GGA-PBEsol predicts that an Au_Nb center (5-fold site) in γ-N3Nb4 (1 in 20) has a density of states within about 0.4 eV of the Fermi energy of 0.420 states/eV per atom.
r2SCAN+D3(BJ) gives a V_Sc[0] center (site 1 of 2) in GaInN3Sc in No. 156 (36-atom cell) (remark: doubtful: the moment doesn't fit the electron count, so bands are partly filled on this k-mesh) a total spin magnetic moment of the cell of 2.845 μ_B and a maximum spin magnetic moment on a single atom of 0.712 μ_B.
r²SCAN gives the (100) face of ordered In0.4Al0.6P0.4As0.6 in No. 5 (18.2 Å film) a computed direct gap E_g,dir of 1.554 eV.
rSCAN gives NO2SrTa in No. 6 a computed width of the largest electronic gap close to E_F of 1.406 eV and a computed HOMO-LUMO energy gap ΔE_HL of 1.406 eV. Experiment gives NO2SrTa (alloy, I4/mcm) a band gap of 2.2 eV.
HSE gives a V_Bi[0] center in AuBiSr in No. 186 (24-atom cell, from the pure elements) (remark: doubtful: it includes the strain energy of another functional's geometry) a formation enthalpy of 1.96 eV.
HSE predicts that CuInMg2S4 in No. 121 has a computed band gap of 2.47 eV.
vdW-DF3-opt1 predicts that a V_S[0] center (site 3 of 3) in P3S4Y8 in No. 12 (30-atom cell, from the pure elements) (remark: doubtful: it includes the strain energy of another functional's geometry) has a formation enthalpy of 5.04 eV.
HSEsol predicts that Nb substituting for Ti (8-fold site) in Ti5Ge3 in P63/mcm (1 in 20) has a density of states within about 0.4 eV of the Fermi energy of 0.419 states/eV per atom.
r2SCAN+SOC predicts that Pb substituting for Bi in MgIn8Bi6 in R-3 (1 in 12) has a density of states within about 0.4 eV of the Fermi energy of 0.422 states/eV per atom.
HSE gives MgNi5 in Cmmm a density of states within about 0.2 eV of the Fermi energy of 0.310 states/eV per atom, a spin polarization P close to the Fermi level of -44.62 % and a maximum spin magnetic moment on a single atom of 0.819 μ_B.
r²SCAN gives a Fe_Ta[0] center (8-fold site) in FeTa3W2 in No. 123 (24-atom cell) a density of states within about 0.4 eV of the Fermi energy of 0.669 states/eV per atom, a spin polarization P close to the Fermi level of 28.36 %, a total spin magnetic moment of the cell of 4.779 μ_B and a maximum spin magnetic moment on a single atom of 2.428 μ_B.
vdW-DF2 gives Pd5Ti3 in No. 123 a density of states within about 0.4 eV of the Fermi energy of 0.840 states/eV per atom.
GGA-PBEsol predicts that MoTa3W2 in No. 123 has a lowest optical-branch frequency at the BZ center (negative for an imaginary mode) of 70.08 cm^-1.
HSE gives Ba2Sr7 in No. 164 (remark: doubtful: it includes the strain energy of another functional's geometry) a formation energy from the elements of 0.02 eV per atom.
GGA-PBEsol gives the (10-10) face of CoFeSi in No. 189 (10.1 Å film) a magnetization M of 0.94 Bohr magnetons per atom.
r²SCAN gives the (11-20) face of AlCuNiZr in No. 187 (6.2 Å film) a computed band gap of 0.00 eV.